Computed values

HfVO4 (C2/m), substitutional Bi on the vanadium site (Bi_V), 1 out of 6 / DFT (PBEsol) / total magnetic moment per cell 4 μ_B / largest on-site spin moment 0.688 μ_B
SnPtS2Se2, neutral Sn vacancy (V_Sn) in a sheet, 36-site supercell / HSE06 hybrid DFT / out-of-plane distance between the outermost atoms 3.043 Å / mean outward NN displacement Δr around the defect -0.391 Å / max. displacement of host atoms 2.188 Å
CdAt2 (P-3m1) / TPSS / computed band gap Eg 1.55 eV
Mo3S2Se3Te (Cm) / r2SCAN+D3(BJ) / atomic volume 20.4 Å³ per atom
Zr6FeSb2 (P31m), substitutional Ta on the Zr site (Ta_Zr) (14-fold site), 1 out of 18 / r2SCAN meta-GGA / D(E) averaged from about 0.4 eV below to about 0.4 eV above EF 0.870 states/eV per atom
Au3SbBi2 (Cmcm), (100) surface, 20.4 Å film / r2SCAN meta-GGA / computed band gap Eg 0.00 eV
α-SnS (Pnma) / r2SCAN+rVV10 / lattice constant a 11.27 Å / lattice constant b 3.966 Å / cell parameter along the c axis 4.411 Å / ρ 5.080 g/cm³ / average nearest-neighbor distance ⟨dNN⟩ 2.629 Å / mean bond length at the S site for 3-fold coordination 2.644 Å [measured: a = 11.19, b = 3.98, c = 4.33 Å (295 K, synchrotron powder XRD, on the paper's own axes), density 5.08 g/cm³ (288 to 298 K)]
B1 NpSe(110) surface, 10.1 Å thick film / DFT (PBEsol) / vacuum work function 2.92 eV
perovskite ZnGeO3 (Pnma), substitutional P on the O site (P_O) (4-fold site), 1 out of 24 / DFT-LDA (remark: doubtful: it includes the strain energy of another functional's geometry) / substitution energy E_sub 6.78 eV
ordered Mg0.4Hg0.6Te (F222) / HSE06 hybrid DFT / atomic volume 34.7 Å³ per atom
WFePt2(100) surface (I4/mmm), 5.7 Å thick film / r2SCAN meta-GGA / vacuum work function 5.07 eV
Cd2ZnS2Te(11-20) surface (P3m1), 6.2 Å thick film / r2SCAN meta-GGA / specific surface energy 0.27 J/m²
In4GaAs4Sb (I-4m2) / DFT (PBEsol) / lowest q = 0 optical phonon frequency ν_opt (minus sign if imaginary) 33.36 cm⁻¹
Hf2TaRh3Zn6 (Cmm2) / PET-MAD-S 1.6 (machine-learned potential) / G_Hill 35.34 GPa / modulus of elasticity (Hill average) 97.06 GPa / highest phonon frequency at q = 0 for the cell used in the calculation 203.6 cm⁻¹ / ΔE_mix vs. P4mm TaRhZn2 and P4mm HfRhZn2 21.13 meV/atom / Voigt-Reuss-Hill Poisson ratio ν_VRH 0.373 / aggregate compressional wave velocity VP 3.961 km/s
PdNiCuIn2 (P3m1) / DFT (PBEsol) / D(E) averaged from about 0.2 eV below to about 0.2 eV above EF 0.536 states/eV per atom / G_Hill 32.61 GPa / modulus of elasticity (Hill average) 89.78 GPa / elastic stiffness constant C11 171.6 GPa / elastic stiffness constant C12 111.2 GPa / elastic stiffness constant C13 76.73 GPa
TiPtSe4 (C2/m), sheet, 1 layer / optB88-vdW / cleaving energy 0.41 J/m²